Computed values

carbon (C) (space group Fmmm) was studied in rVV10 (remark: without LO-TO splitting), where its ω_max(Γ) equals 1543 cm-1. Experimentally, C (Fmmm) has a highest zone-centre phonon of 1584 cm⁻¹ (nanostructure, Raman).

the ruthenium nickel silicide RuNiSi2 (space group P21) was studied in MACE-MPA-0 (machine-learned potential) (remark: without LO-TO splitting), where its ω_max(Γ) equals 373 cm-1.

Mo2TaSbN2 (space group P4mm) was studied in DFT-PBEsol (remark: without LO-TO splitting), where its ω_max(Γ) equals 552 cm-1.

InGaSe2 (space group R3m) was studied in DFT (LDA) (remark: without LO-TO splitting), where its ω_max(Γ) equals 274 cm-1.

In3Se2S (space group Cm) was studied in PET-MAD-S 1.6+D3(BJ) (machine-learned potential) (remark: without LO-TO splitting), where its ω_max(Γ) equals 299 cm-1.

ordered NiS0.5Se0.5 (space group P-6m2) was studied in DFT-PBEsol (remark: without LO-TO splitting), where its ω_max(Γ) equals 244 cm-1.

Within PET-OMat-S (machine-learned potential), the cobalt antimonide Co2Sb (space group P4/nmm) (remark: without LO-TO splitting) is found to have an ω_max(Γ) of 232 cm-1.

Within PET-OMAD-S (machine-learned potential), Cd2Pb3S3Te2 (space group R3m) (remark: without LO-TO splitting) is found to have an ω_max(Γ) of 226 cm-1.

VCo2NiSi2 (space group P21/m) was studied in MACE-MPA-0 (machine-learned potential) (remark: without LO-TO splitting), where its ω_max(Γ) equals 388 cm-1.

the nickel copper silicide NiCuSi (space group F-43m) was studied in revPBE (remark: without LO-TO splitting), where its ω_max(Γ) equals 302 cm-1.

BeGePAs (space group R3m) was studied in PET-OMat-S (machine-learned potential) (remark: without LO-TO splitting), where its ω_max(Γ) equals 532 cm-1.

Within SevenNet-0 (machine-learned potential), Hf4CN3 (space group C2/m) (remark: without LO-TO splitting) is found to have an ω_max(Γ) of 584 cm-1.

Within PET-OMat-S (machine-learned potential), the Fe-Ni compound FeNi4 (space group Immm) (remark: without LO-TO splitting) is found to have an ω_max(Γ) of 269 cm-1.

Within MACE-MPA-0 (machine-learned potential), HfTi2CN2 (space group Immm) (remark: without LO-TO splitting) is found to have an ω_max(Γ) of 609 cm-1.

the indium gallium carbide InGa3C3 (space group P-6m2) was studied in PET-OMat-S (machine-learned potential) (remark: without LO-TO splitting), where its ω_max(Γ) equals 608 cm-1.

Sn2SiGe3 (space group P3m1) was studied in DFT-PBEsol (remark: without LO-TO splitting), where its ω_max(Γ) equals 370 cm-1.

Within PET-OMAD-S (machine-learned potential), the In-Sn compound In3Sn2 (space group C2/m) (remark: doubtful: it relaxed to a cell whose proportions differ from the given one's by over 8%; without LO-TO splitting) is found to have an ω_max(Γ) of 98 cm-1.

Within PBE+D3(BJ), ZrSnS2Se2 (space group Pm) (remark: without LO-TO splitting) is found to have an ω_max(Γ) of 318 cm-1.

In2PSb (space group R3m) was studied in PET-MAD-S 1.6 (machine-learned potential) (remark: without LO-TO splitting), where its ω_max(Γ) equals 297 cm-1.

Within PET-OMat-S+D3(BJ) (machine-learned potential), Sn3S2Se4 (space group Cm) (remark: without LO-TO splitting) is found to have an ω_max(Γ) of 295 cm-1.

the tungsten chromium silicide WCrSi4 (space group Cmmm) was studied in DFT (LDA) (remark: without LO-TO splitting), where its ω_max(Γ) equals 470 cm-1.

the Co-Cu compound CoCu (space group P63/mmc) was studied in MEAM (force field) (remark: without LO-TO splitting), where its ω_max(Γ) equals 231 cm-1.

Within DFT-PBEsol, the gadolinium yttrium nitride GdYN2 (space group P4/mmm) (remark: without LO-TO splitting) is found to have an ω_max(Γ) of 413 cm-1.

the yttrium scandium indium nitride YSc2InN4 (space group C2/m) was studied in PET-MAD-S 1.6+D3(BJ) (machine-learned potential) (remark: without LO-TO splitting), where its ω_max(Γ) equals 606 cm-1.

Within PET-MAD-S 1.6 (machine-learned potential), Th2Al (space group I4/mcm) (remark: without LO-TO splitting) is found to have an ω_max(Γ) of 265 cm-1.

Within DFT-PBE, the Pt-Zn-Sn compound PtZnSn2 (space group P-3m1) (remark: without LO-TO splitting) is found to have an ω_max(Γ) of 205 cm-1.

the hafnium tantalum carbide HfTaC2 (space group P4/mmm) was studied in DFT-PBEsol (remark: without LO-TO splitting), where its ω_max(Γ) equals 645 cm-1.

Within PET-OMat-S (machine-learned potential), the Fe-Pt-Ni compound FePtNi (space group P3m1) (remark: without LO-TO splitting) is found to have an ω_max(Γ) of 278 cm-1.

BiSbSTe2 (space group Cm) was studied in PET-OMAD-S (machine-learned potential) (remark: without LO-TO splitting), where its ω_max(Γ) equals 214 cm-1.

the gold aluminum telluride AuAlTe2 (space group R3m) was studied in SevenNet-0 (machine-learned potential) (remark: without LO-TO splitting), where its ω_max(Γ) equals 308 cm-1.

Within PET-OMAD-S (machine-learned potential), K2HCl (space group R-3m) (remark: without LO-TO splitting) is found to have an ω_max(Γ) of 568 cm-1.

ZnSnO3 (space group C2/m) was studied in rigid-ion Morse (force field) (remark: without LO-TO splitting), where its ω_max(Γ) equals 786 cm-1.